Calculations on ordered In<sub>0.875</sub>Ga<sub>0.125</sub>Se<sub>0.5</sub>S<sub>0.5</sub> in P3m1, no. 156 (at 2 GPa) with GW (G0W0@PBEsol) yield a calculated minimum direct band gap of 1.288 eV. In the lab, ZrO2 (monoclinic, P21/c) shows a smallest direct gap of 5.3 eV (electron energy loss spectroscopy). Calculations on anatase-type zirconia with DFT (PBEsol) yield a calculated minimum direct band gap of 4.098 eV. Calculations on In<sub>3</sub>Se<sub>2</sub>S in P3m1, no. 156 (at 3 GPa) with HSE06+D3(BJ) yield a calculated minimum direct band gap of 1.454 eV. Calculations on C<sub>6</sub>FI<sub>2</sub>N<sub>3</sub>O<sub>6</sub> in C2, no. 5 (at 1 GPa) with HISS yield a calculated minimum direct band gap of 3.337 eV. Calculations on CsKI2O6 in Pm (+0.75% biaxial strain in the (001) plane) with DFT (r2SCAN) yield a calculated minimum direct band gap of 3.234 eV. With PBEsol0, we obtain for HP1-SiS2 in P21/c (-2.4% uniaxial strain along [001]) a calculated minimum direct band gap of 5.125 eV. In the lab, WO3 (P21/c) shows a smallest direct gap of 3.5 eV (direct optical gap, photoelectrochemical). Calculations on monoclinic tungsten trioxide in P2<sub>1</sub>/c, no. 14 with DD-RSH-CAM+SOC yield a calculated minimum direct band gap of 3.342 eV. With MS0, we obtain for Cs2RbKCd4P4 in C2/m (+2% biaxial strain in the (010) plane) a calculated minimum direct band gap of 0.494 eV. Calculations on PbGe<sub>3</sub>Te<sub>4</sub> in R3m, no. 160 (at 3 GPa) with QSGW yield a calculated minimum direct band gap of 0.752 eV and a median optical transition energy of 2.149 eV. Calculations on KH in Fm-3m with GW (G0W0@PBE) yield a calculated minimum direct band gap of 6.092 eV. With DFT (PBEsol), we obtain for TiPtPb in F-43m a calculated minimum direct band gap of 1.376 eV. With HSE06@PBE, we obtain for ordered Li<sub>0.5</sub>Na<sub>0.5</sub>TaO<sub>3</sub> in Amm2, no. 38 a calculated minimum direct band gap of 4.669 eV.